Lattice constant a: calculated and measured

kesterite-type Cu2ZnSnSe4
- calculated, PBEsol: 5.665 Å
- calculated, r2SCAN: 5.699 Å
- calculated, PBE: 5.769 Å
- experiment: 5.677 Å (kesterite, X-ray diffraction)

TiFe (Pm-3m)
- calculated, HSE06: 3.075 Å
- calculated, revPBE: 2.971 Å
- calculated, r²SCAN+D4: 2.933 Å
- calculated, r2SCAN: 2.938 Å
- calculated, PBEsol: 2.913 Å
- calculated, PBE: 2.953 Å
- calculated, revTPSS: 2.923 Å
- calculated, LDA: 2.885 Å
- experiment: 2.976 Å

Ta4N5 (I4/m)
- calculated, r2SCAN: 6.866 Å
- calculated, PBEsol: 6.821 Å
- calculated, PBE: 6.892 Å
- experiment: 6.835 Å
- experiment: 6.84 Å (tetragonal)

Ba4Ge3S9Cl2 (P63)
- calculated, PBE: 9.988 Å
- calculated, HSE06: 9.901 Å
- calculated, PBEsol: 9.737 Å
- calculated, LDA: 9.577 Å
- calculated, PBE0: 9.925 Å
- calculated, MS2: 9.877 Å
- calculated, revPBE: 10.18 Å
- calculated, vdW-DF2: 10.15 Å
- experiment: 9.82 Å (hexagonal)

ErFe2B2 (I4/mmm)
- calculated, PBEsol: 3.552 Å
- experiment: 3.515 Å (ThCr2Si2 type, 298 K)

Heusler ScAg2In
- calculated, PBEsol: 6.677 Å
- calculated, PBE: 6.802 Å
- calculated, r2SCAN: 6.739 Å
- experiment: 6.72 Å (diffraction)

Hf3Au2Al (Fd-3m)
- calculated, r2SCAN: 12.24 Å
- experiment: 12.09 Å (Ti2Ni type, alloy almost single phase, X-ray powder diffraction)

YbFe4Ge2 (P42/mnm)
- calculated, PBEsol: 7.062 Å
- experiment: 7.228 Å (diffraction)